{"compound": "S3 Se1 Sn1 V1", "space_group": "No. 156", "system": "on the lattice of VPtS3Se", "method": "HSE06+D3(BJ)", "maximum spin magnetic moment on a single atom [μB]": 1.360}
{"compound": "Mg4 O5 V1", "space_group": "No. 87", "method": "LDA (VWN)", "remark": "not the ground state", "maximum spin magnetic moment on a single atom [μB]": 2.403}
{"compound": "europium oxide chloride (EuOCl)", "space_group": "No. 166", "method": "DFT-HSE06", "maximum spin magnetic moment on a single atom [μB]": 5.966}
{"compound": "AlB2-type manganese diboride", "system": "+3.38% shear strain between [0001] and [11-20]", "measured": "unstrained MnB2 (P6/mmm): ordered moment = 2.6 μB (powder, for Mn, neutron diffraction)", "method": "DFT-PBEsol", "remark": "doubtful: the result may have an error that comes from the set-up or the analysis", "maximum spin magnetic moment on a single atom [μB]": 2.118}
{"compound": "Ca2 La1 O6 Ru1", "space_group": "No. 2", "method": "mBJ", "remark": "not the ground state", "maximum spin magnetic moment on a single atom [μB]": 2.154}
{"compound": "TiMn2O6", "space_group": "P-31m", "method": "mTASK", "remark": "not the ground state", "maximum spin magnetic moment on a single atom [μB]": 3.100}
{"compound": "F6 Hf1 V1", "space_group": "No. 225", "method": "DFT-HSE06", "maximum spin magnetic moment on a single atom [μB]": 2.714}
{"compound": "Nd1 Sc1 Si1", "space_group": "No. 139", "method": "DFT-PBEsol", "maximum spin magnetic moment on a single atom [μB]": 3.198}
{"compound": "Mn1 O6 Sn1 Sr2", "space_group": "No. 87", "system": "-2.4% biaxial strain in the (001) plane", "method": "r2SCAN+rVV10", "maximum spin magnetic moment on a single atom [μB]": 2.578, "strain energy per atom [meV atom⁻¹]": 14.86, "average in-plane stress (σxx + σyy)/2 (tensile > 0) [GPa]": -8.536}
{"compound": "Ag1 Gd1 O2", "space_group": "No. 166", "method": "SOGGA", "maximum spin magnetic moment on a single atom [μB]": 6.765}
{"compound": "Ca3 O4 V1", "space_group": "No. 13", "method": "WC", "maximum spin magnetic moment on a single atom [μB]": 2.387}
{"compound": "Co2 Ga1 Li1 Se4", "space_group": "No. 121", "method": "SCAN+rVV10", "maximum spin magnetic moment on a single atom [μB]": 2.409}